Calculated properties

| formula | symmetry | system | experiment | functional | remark | calculated E_g [eV] |
|---|---|---|---|---|---|---|
| Mn2ZrWO8 | Cmmm | (010) surface, 7.0 Å film | - | HSEsol | not the ground state | 2.94 |
| Ti4In | - | (010) film, about 8 Å thick ({001} on the underlying tetragonal axes) | - | r2SCAN | - | 0.00 |
| Zn2GeTe4 | I-42m | - | - | WC | - | 0.72 |
| YZrBi | I4/mmm | (100) surface, 4.3 Å film | - | HSE06 | - | 0.00 |
| gadolinium phosphide | #225 | - | - | HSE06 | - | 0.00 |
| Mn2Rh3Sb(10-10) surface | #164 | 15.0 Å film | - | PBEsol | - | 0.00 |
| GaAl4N5 | I-4 | (100) surface, 13.9 Å film | - | PBEsol | - | 0.76 |
| Sc5In4Ga(101) surface | #123 | 9.4 Å film | - | PBEsol | - | 0.00 |
| PtCu3 | #166 | - | PtCu3 (disordered fcc (A1), Fm-3m): band gap = 0 eV (metallic, no gap) | r2SCAN+D3(BJ)-ATM | - | 0.00 |
| Sr2Ni3 | - | (110) film, about 9 Å thick | - | HSE06 | - | 0.00 |
| MgSc4Al5(110) surface | #123 | 4.5 Å film | - | HSE12s | - | 0.00 |
| SrPdP(001) surface | #198 | 9.5 Å film | - | HSE06 | - | 0.00 |
| Sc3As2 | Pnma | (010) surface, 5.8 Å film | - | HISS | - | 0.00 |
| InGeO3 | P-31m | (10-10) surface, 18.5 Å film | - | r2SCAN-L | - | 1.51 |
| CaPtSn | #189 | - | - | HSE12s | - | 0.00 |
| Co2PdNi4 | R-3m | (11-20) surface, 3.8 Å film | - | PBEsol | - | 0.00 |
| LaB7C | #187 | - | - | optPBE-vdW | - | 0.00 |
| Zr3Ta2AlC2 | #156 | - | - | HISS | - | 0.00 |
| NbWMo | - | (110) film, about 8 Å thick ({10-10} on the underlying hexagonal axes), with Al for the outermost W | - | PBEsol | - | 0.00 |
| Ga2PAs | #26 | - | Ga2PAs (alloy, F-43m): band gap = 2.0 eV (300 K) | HSE06 | - | 1.80 |
| V6MoSi | #200 | - | - | HSE06 | - | 0.00 |
| MgBeSn2As4 | #82 | - | - | PBEsol | - | 0.48 |
| zirconium(IV) sulfide | #166 | sheet, 3 layers | bulk ZrS2 (phase not stated): band gap = 1.7 eV (bulk) | N12 | - | 1.16 |
| Zn3CdGe2Pb2As8 | #5 | - | - | HSE06 | - | 0.00 |